DFT results

At the GGA-PBEsol level, lanthanum copper oxytelluride (LaCuOTe) in P4/nmm, no. 129 (remark: doubtful: the cell is unstable against strain in DFT) shows an elastic stiffness coefficient c11 of 157.7 GPa, an elastic stiffness coefficient c12 of 47.74 GPa, an elastic stiffness coefficient c13 of 54.87 GPa, an elastic stiffness coefficient c33 of 83.52 GPa and an elastic stiffness coefficient c44 of -71.76 GPa.
According to DSH, Mg₆TiO₈ in Fm-3m, no. 225 has a computed bandgap energy of 7.73 eV.
According to GGA-PBEsol, CuIn₄Sb₄S in R3m, no. 160 (remark: without LO-TO splitting) has a highest phonon wavenumber at q = 0 (without LO–TO splitting) of 306 cm^-1.
At the MACE-MPA-0 (machine-learned potential) level, CuHg₂InTe₄ in Cm, no. 8 shows a bulk modulus of 37 GPa.
At the r²SCAN level, SrCu₂O₂ in I4₁/amd, no. 141 ([001] axis strained by +2%, remaining dimensions unchanged) shows a computed minimum direct band gap of 2.114 eV. Experimentally, SrCu2O2 (I41/amd) has a band gap of 3.2 eV (p-type).
According to DFT-LDA, CoAg₃C₆N₆ in P-31m, no. 162 (remark: doubtful: it relaxed to a cell whose proportions differ from the given one's by over 8%; without LO-TO splitting) has a highest phonon wavenumber at q = 0 (without LO–TO splitting) of 2256 cm^-1. In experiments on it, the highest zone-centre phonon is 2205 cm⁻¹ (80 K, Raman spectroscopy).
According to GGA-PBEsol, HfNb₂C₃ in P-3m1, no. 164 has a ρ_0λ within the basal plane of 11.20 10⁻¹⁶ Ω m², a bulk resistivity × MFP, c direction of 12.84 10⁻¹⁶ Ω m², a Hill-averaged Poisson ratio of 0.212, a longitudinal sound velocity v_l (polycrystalline) of 7.701 km/s, a polycrystalline shear wave velocity of 4.658 km/s and an elastic-constant Debye temperature T_D of 681.3 K.
At the r2SCAN+SOC level, TaNb₂W₂Ru in Cmmm, no. 65 shows a computed bandgap energy of 0.00 eV.
At the LAK level, Hf₃Zn₂Sn in P4/mmm, no. 123 shows a mean density of states in a window of roughly ±0.2 eV centred on E_F of 0.633 states/eV per atom.
According to r²SCAN, Mg₄NbPN₆ in Cm, no. 8 (at the lattice parameters of Mg₄AsPN₆) (remark: without LO-TO splitting) has a highest phonon wavenumber at q = 0 (without LO–TO splitting) of 976 cm^-1.
At the TASK level, Mo₅Ru₃ in P4/mmm, no. 123 (at the lattice parameters of Ta₅Ru₃) shows a mean density of states in a window of roughly ±0.2 eV centred on E_F of 1.196 states/eV per atom.
At the MACE-MPA-0 (machine-learned potential) level, Cu2Sb in Fm-3m shows a volume of 18.8 Å3/atom. Measurements on Cu2Sb (P4/nmm) find a volume of 16.28 Å³/atom (diffraction).
At the r2SCAN+D4 level, RbLiCdO₂ in P3m1, no. 156 (remark: doubtful: it includes the strain energy of another functional's geometry) shows a formation energy of -1.47 eV/atom.
According to DFT-LDA, Zr₃Ti₃Sn₂Si in P-62m, no. 189 has a volume of 18.7 Å3/atom.
According to MVS, AlSiCN in P3m1 has a computed bandgap energy of 4.01 eV.
According to GGA-PBEsol, strontium triarsenide (SrAs₃) in C2/m, no. 12 has a formation energy of -0.61 eV/atom.
According to GGA-PBEsol, CdZn4S5 in R3m (remark: without LO-TO splitting) has a highest phonon wavenumber at q = 0 (without LO–TO splitting) of 343 cm^-1.
At the HSE level, InAl3P3Sb in Amm2 shows a formation energy of -0.43 eV/atom.
At the r2SCAN+rVV10 level, Sn4S2Se5Te in P3m1 shows a length of lattice vector a of 3.812 angstrom, a c of 25.02 angstrom, a mass per unit volume of 5.598 g/cm^3 and an average nearest-neighbour interatomic distance of 2.696 angstrom.
According to DFT-LDA, InAl₂PAs₂ in I-4m2, no. 119 (uniaxial strain ∥ [110]: -3%) has a volume of 22.8 Å3/atom.
According to PBEsol+D3, BaSnF6 in Fm-3m (-0.8% biaxial strain in the (001) plane) has a strain-induced change in total energy of 1.222 meV per atom and a ⟨σ_∥⟩ (tension positive) of -1.087 GPa.
According to r²SCAN, Nb3Ir5 in Amm2 has a formation energy of -0.58 eV/atom.
According to r2SCAN+rVV10, MgGeSe2 in P63mc has a lowest optical-branch frequency at the BZ center (negative for an imaginary mode) of 18.98 cm^-1.
According to r²SCAN, Ag₂ZnGeSe₄ in I-42m, no. 121 (remark: without LO-TO splitting) has a highest phonon wavenumber at q = 0 (without LO–TO splitting) of 271 cm^-1.
At the r2SCAN+D3(BJ) level, ordered Ti₀.₂₅Zr₀.₇₅S₀.₂₅Se₁.₇₅ in P3m1, no. 156 (under biaxial strain of +0.5% in the (0001) plane) shows a strain-induced change in total energy of 0.531 meV per atom and a ⟨σ_∥⟩ (tension positive) of 0.704 GPa.
According to r²SCAN, CdHg5Te6 in P3m1 has a length of lattice vector a of 4.648 angstrom, a c of 22.75 angstrom, a mass per unit volume of 7.337 g/cm^3, an average nearest-neighbour interatomic distance of 2.844 angstrom, a smallest first-neighbour distance of tellurium of 2.840 angstrom and a largest Te–ligand distance in the first coordination shell of 2.852 angstrom.
At the r²SCAN level, Pb₅SnS₅Se in P3m1, no. 156 ((0001)-plane biaxial strain: +3.6%, cell clamped out of plane) shows an average nearest-neighbour interatomic distance of 2.951 angstrom, a smallest first-neighbour distance of selenium of 3.025 angstrom and a largest Se–ligand distance in the first coordination shell of 3.190 angstrom.
At the PET-OMat-S (machine-learned potential) level, CdSiP2 in I-42d (-1.5% biaxial strain in the (001) plane) shows a volume of 21.4 Å3/atom.
At the HSE level, ScRh2NiB in P4/mmm (+3% biaxial strain in the (110) plane) shows a mean density of states in a window of roughly ±0.2 eV centred on E_F of 0.043 states/eV per atom, a strain-induced change in total energy of 25.12 meV per atom and a ⟨σ_∥⟩ (tension positive) of 10.05 GPa.
According to r²SCAN, potassium hexabromohafnate (K₂HfBr₆) in C2/m, no. 12 has a static relative permittivity of 8.2.
At the LDA+U level, Ruddlesden-Popper distrontium titanate shows a static relative permittivity of 37.6. In the lab, it shows a static permittivity of 37.4 (Ruddlesden-Popper n=1, ceramic, 300 K, dielectric measurement).
At the GGA-PBEsol level, Ge5S2Se3 in R-3m shows an elastic stiffness coefficient c44 of 72.34 GPa, a Hill-averaged Poisson ratio of 0.204, a longitudinal sound velocity v_l (polycrystalline) of 5.015 km/s, a polycrystalline shear wave velocity of 3.058 km/s and an elastic-constant Debye temperature T_D of 367.6 K.